First-principles data

CaTiN2 (P4/nmm, #129)
functional: r2SCAN+rVV10
mean atomic volume: 13.3 Å^3/atom
measured: CaTiN2 (Pmmn): volume 13.41 Å³/atom (293 K, diffraction)

TiAu2Zn (Fm-3m, #225)
functional: PBE
mean atomic volume: 16.6 Å^3/atom

Th2RhAu (P21/m)
functional: r2SCAN
mean atomic volume: 24.9 Å^3/atom

B2 FeCo (Pm-3m)
functional: r2SCAN
mean atomic volume: 11.4 Å^3/atom
measured: volume 11.66 Å³/atom (diffraction)

ZnBe2I4Br2 (Ibam, #72)
functional: rev-vdW-DF2
mean atomic volume: 33.4 Å^3/atom

Rh4AgIn24Sn4 (P4/m, #83)
functional: r2SCAN
mean atomic volume: 24.0 Å^3/atom

CaPbTi2O6 (Amm2, #38)
functional: r2SCAN
mean atomic volume: 12.7 Å^3/atom

BaIrTlH6 (F-43m, #216)
functional: r2SCAN
mean atomic volume: 14.5 Å^3/atom

CaY4Si3 (P-31m)
functional: r2SCAN
mean atomic volume: 25.1 Å^3/atom

BaSi2B2O8 (Pnma, #62)
functional: r2SCAN
mean atomic volume: 11.7 Å^3/atom
measured: volume 11.57 Å³/atom (diffraction)

CuAlCl4 (Pna21)
functional: r2SCAN+rVV10
mean atomic volume: 23.4 Å^3/atom
measured: volume 25.06 Å³/atom (293 K, diffraction)

Ca2SF2 (P-3m1, #164)
functional: r2SCAN
mean atomic volume: 17.3 Å^3/atom

Pt3In7 (Im-3m, #229)
functional: r2SCAN
mean atomic volume: 21.5 Å^3/atom
measured: volume 20.95 Å³/atom (293 K, diffraction)

PtRhSI5 (P-1, #2)
functional: r2SCAN+rVV10
mean atomic volume: 30.3 Å^3/atom

Cs2Al2As2O7 (Imm2, #44)
functional: r2SCAN
mean atomic volume: 18.9 Å^3/atom

TbMgNi2 (Fm-3m)
functional: r2SCAN
mean atomic volume: 16.6 Å^3/atom

ordered inverse spinel Mg2TiO4
functional: r2SCAN+rVV10
mean atomic volume: 10.6 Å^3/atom

Mg3CdTa2O9 (P3c1, #158)
functional: r2SCAN
mean atomic volume: 11.2 Å^3/atom

Pb3MgTa2O9 (P3m1)
functional: r2SCAN
mean atomic volume: 13.3 Å^3/atom

K2BH4 (P3m1, #156)
functional: r2SCAN+rVV10
mean atomic volume: 21.0 Å^3/atom

ordered W0.2Mo0.8Te0.8Se1.2 (Cm, #8)
functional: r2SCAN
mean atomic volume: 24.0 Å^3/atom

CsLi2Cl3 (Pbcn, #60)
functional: r2SCAN+rVV10
mean atomic volume: 25.2 Å^3/atom

TiSe3 (P2_1/m, #11)
functional: r2SCAN+rVV10
mean atomic volume: 21.8 Å^3/atom

CsTl7 (R-3m, #166)
functional: r2SCAN
mean atomic volume: 35.1 Å^3/atom